r²SCAN+U gives Rb4Ti3F12 [I4/mmm] a formation energy of -3.37 eV/atom. PBE predicts that rhombohedral rubidium germanium bromide [#160] has a formation energy of -1.09 eV/atom. r2SCAN predicts that cubic Rb2KGaF6 has a volume of 17.0 Å³/atom. r²SCAN+rVV10 predicts that NaVSi2O6 pyroxene has a calculated band gap of 1.07 eV. r²SCAN+rVV10 gives spinel cobalt chromite [#227] a magnetic moment of 0.43 μB/atom. Measurements on CoCr2O4 (Fd-3m) find a saturation moment per atom of 0.01143 μB (normal cubic spinel, single crystal, magnetometry). r2SCAN gives orthorhombic NaGe2N3 [#36] a density of 4.78 g/cm³ and a cohesive energy of 4.21 eV/atom. r2SCAN gives Co2Ni5Si [I4/mmm] a density of 8.65 g/cm³, a cohesive energy of 4.86 eV/atom and a states at Fermi level of 0.71 per eV per atom. HSE06 predicts that LuY2O4F [R-3m] has a volume of 13.7 Å³/atom.